First-principles data

compound & symmetry & experiment & method & cell volume per atom [A^3/atom] \\
\hline
Na2O6TiU & R3 & - & r2SCAN & 13.4 \\
CPtZr3 & Cmcm & - & r2SCAN & 17.7 \\
BrClFr & I4/mmm & - & r²SCAN+rVV10 & 41.6 \\
Au3Ir3La8N & R-3m & - & r2SCAN & 28.8 \\
Na4P4SiYb2 & Cc & - & r2SCAN & 22.2 \\
AgAs3H2O9 & P-1 & volume 11.83 Å³/atom (293 K, diffraction) & r2SCAN & 11.9 \\
Sc6IrAu5 & Cmmm & - & r2SCAN & 18.9 \\
BaPdIn2Sn & I4mm & - & r2SCAN & 27.1 \\
AlLa3Zn3 & C2/m & - & r2SCAN & 25.4 \\
InIrO4 & P2/c & - & r2SCAN & 11.8 \\
CsCu2NiBr8 & C2/m & - & r²SCAN+U+rVV10 & 30.7 \\
CuGaNiPt & F-43m & - & r2SCAN & 12.8 \\
CsI3NaRb & P21/m & - & r²SCAN+rVV10 & 46.1 \\
ordered Mg1.5Zn0.5Ag & P4/mmm & - & r2SCAN & 17.8 \\
SrCoHf2N4 & Cmcm & - & r2SCAN & 12.7 \\
C16H10F4I2N6O2 & P-1 & volume 12.45 Å³/atom (293 K, diffraction) & r²SCAN+rVV10 & 11.5 \\
C8H9BrOS & P-1 & volume 10.85 Å³/atom (296 K, diffraction) & r²SCAN+rVV10 & 10.1 \\
Ce2PCl2 & P-3m1 & - & r²SCAN+rVV10 & 27.7 \\
As4HfLa3 & Cmmm & - & r²SCAN+rVV10 & 26.4 \\
Ag7Pd3 & C2/m & - & r2SCAN & 16.5 \\
As4Cu2Hf2Pd2Zr & Pm & - & r2SCAN & 17.5 \\
TiVPt14 & P4/mmm & - & r2SCAN & 15.1 \\
Mo3Pt2Rh2 & P-1 & - & r2SCAN & 14.8 \\
NiFe3V2(PO4)6 & P1 & - & r²SCAN+U & 11.7 \\